When Ag2 C2 O6 Sr1 in P-3, no. 147 is calculated with rev-vdW-DF2, the formation energy is -1.49 eV per atom.

We ran BEEF-vdW on Tl2Ni3Se4 in Fmmm (+2.4% shear strain between [010] and [100]) (remark: doubtful: the gap is so narrow that the bands may be crossed or inverted) and found that its calculated smallest direct gap is 0.167 eV.

When δ′-Ti<sub>2</sub>N ((110)-plane biaxial strain: +2.25%) is calculated with v2-sregTM, the density of states within about 0.2 eV of the Fermi energy is 0.429 states/eV per atom.

When Co1 Cu1 Se4 Sn1 in Imma, no. 74 ((001)-plane biaxial strain: +1%) is calculated with DFT (PBEsol), the volume is 20.5 Å³ per atom.

We ran DFT (r2SCAN) on Cd1 Hf2 Mo1 in P4/mmm, no. 123 and found that its elastic constant C<sub>13</sub> is 92.70 GPa, its elastic constant C<sub>33</sub> is 143.0 GPa, its elastic constant C<sub>44</sub> is 51.38 GPa, its ν (Hill average) is 0.320, its longitudinal acoustic velocity (polycrystalline average) is 4.014 km/s and its isotropic aggregate V<sub>S</sub> is 2.066 km/s.

We ran hybrid DFT (HSE06) on As4 Be1 Hg1 Sn2 in I-4, no. 82 and found that its calculated smallest direct gap is 0.453 eV.

When C<sub>10</sub>H<sub>8</sub>Cl<sub>2</sub>AgI<sub>2</sub>N<sub>2</sub> in P-1, no. 2 ((001)-plane biaxial strain: -1.2%) is calculated with r2SCAN+D3(BJ), the volume is 13.5 Å³ per atom.

We ran DFT-LDA on O11 Sc2 Si4 in P-1, no. 2 (uniaxial [100] strain of +0.8%) (remark: doubtful) and found that its direction-averaged hole mass m<sub>h</sub> (harmonic mean) is 5.834 mₑ.

We ran MS-B86bl on Al4 Mn1 Pd5 in P4/mmm, no. 123 (remark: not the ground state) and found that its calculated VBM–CBM gap is 0.00 eV.

When Fe5 Mn1 Pt2 in I4/mmm, no. 139 (using the MnFe<sub>5</sub>Co<sub>2</sub> cell parameters) is calculated with optPBE-vdW, the calculated VBM–CBM gap is 0.00 eV.

We ran PET-MAD-S 1.6 (machine-learned potential) on As2 In4 N1 P1 in P-4m2, no. 115 and found that its volume is 24.0 Å³ per atom.

In experiments on Mg1 O3 Zn2 (alloy, P63mc), the band gap is 3.99 eV (film, optical transmission). We ran GW (G0W0 from r2SCAN) on Mg1 O3 Zn2 in P3m1, no. 156 and found that its calculated VBM–CBM gap is 3.09 eV.

We ran PET-OMat-S (machine-learned potential) on H4 Ni1 Tl2 in I4/mmm, no. 139 and found that its formation energy is 0.19 eV per atom.

When HfZrPt12In2 in I4/mmm is calculated with hybrid DFT (HSE06), the formation energy is -0.93 eV per atom.

When Mo1 Re1 Se6 Ta1 in Cm, no. 8 (shear strain of +0.75% between the [001] and [010] directions) is calculated with vdW-DF-C09, the calculated smallest direct gap is 0.974 eV.

We ran PET-OMat-S (machine-learned potential) on ZnPbSi4N2 in P-6m2 (remark: doubtful: it includes the strain energy of another functional's geometry) and found that its formation energy is 0.18 eV per atom.